First-principles data

1. LiBeSb (lithium beryllium antimonide) in P63mc: HSE06 hybrid DFT theoretical min. direct gap 1.75 eV
2. Na3LuI6 (sodium lutetium iodide) in C2: HSE06 hybrid DFT theoretical VBM–CBM gap 4.42 eV
3. RbCo2F6 (rubidium cobalt fluoride) in F-43m: r2SCAN+U FM stabilisation energy with both spin configurations on a common structure -108.1 meV per magnetic atom, change in E_AFM − EFM per 1% volume expansion 3.09 meV per magnetic atom, volume change on going from antiparallel to parallel spin order 0.86 %, moment magnitude with parallel spin alignment relative to that with antiparallel alignment 1.03
4. rubidium hydrosulfide in P4/nmm, start: HSE06: derived from G₀W₀@HSE06 G0W0 correction to the HSE06 band gap 1.77 eV
5. NiMn(HF2)2F2 in P21/c: r2SCAN+U crystal density 3.32 g/cc, energy above the lowest-energy combination of other phases 60 meV/atom
6. rhombohedral aluminum carbide: r2SCAN+rVV10 mean atomic volume 11.4 Å3/atom [expt.: volume 11.42 Å³/atom (diffraction)]
7. LuAgTe2 (lutetium silver telluride) in P-421m: HSE06 hybrid DFT theoretical VBM–CBM gap 1.42 eV
8. LiZnAl4Sb5 (lithium zinc aluminum antimonide) in I-4: r2SCAN meta-GGA net spin moment 0.00 μB/atom
9. RhReO2Cl4 in C2/m: GGA-PBE mean atomic volume 23.5 Å3/atom
10. Rb3LaI6 (rubidium lanthanum iodide) in R3: r2SCAN meta-GGA theoretical VBM–CBM gap 3.74 eV
11. U5O13 in P3m1: the learned potential PET-OMATPES, at its own relaxed structure and not DFT's mean atomic volume of the MLFF-optimized structure 13.21 Å3/atom, ML-potential energy of formation for structures optimised with the same potential -3.284 eV atom⁻¹, formation energy with respect to competing phases, with relaxations and energies from the same ML interatomic potential 222 meV/atom
12. Cs2SiF6 in P63mc: G₀W₀@r2SCAN theoretical difference between the direct and fundamental G0W0 band gaps without excitonic effects 0.00 eV